First-principles data

We ran optB88-vdW on orthorhombic Ta2O5 (Pmmn) and found that its formation energy is -3.15 eV per atom. In the lab, Ta2O5 (β, orthorhombic) shows a formation enthalpy of -2047.3 kJ/mol. When monoclinic SiTeI2 (C2/m) is calculated with PBE (remark: doubtful), the density of states within about 0.2 eV of the Fermi level is 0.302 states/eV per atom. We ran PBE on orthorhombic SrCaZr2O6 (Cmmm) (at the lattice parameters of BaCaZr2O6) and found that its electron effective mass is 0.56 electron masses. We ran PBEsol on trigonal Al2B2N3Sb (P3m1) and found that its volume is 11.1 Å³ per atom. When MnS (P63/mmc) (-3.6% uniaxial strain along [0001]) is calculated with PET-OMat-S (machine-learned potential), the volume is 14.6 Å³ per atom. Experiment gives unstrained MnS (F-43m) a volume of 21.95 Å³/atom (diffraction). We ran AM05 on tetragonal Ti2PdZn (P4/mmm) ((001) biaxial strain, ε = -3%) and found that its density of states within about 0.2 eV of the Fermi level is 1.086 states/eV per atom and its mean Fermi velocity is 2.379 10⁵ m/s. We ran PBEsol on monoclinic Zr2NbV2Re (C2/m) ((010) biaxial strain, ε = +1.5%) and found that its density of states within about 0.2 eV of the Fermi level is 1.149 states/eV per atom, its energy relative to the unstrained cell is 5.414 meV/atom and its mean in-plane stress, positive in tension is 3.380 GPa. When tetragonal Pb2ZrTiO6 (P4/mmm) (starting from the P4/mmm structure) is calculated with LDA, the electron effective mass is 0.27 electron masses.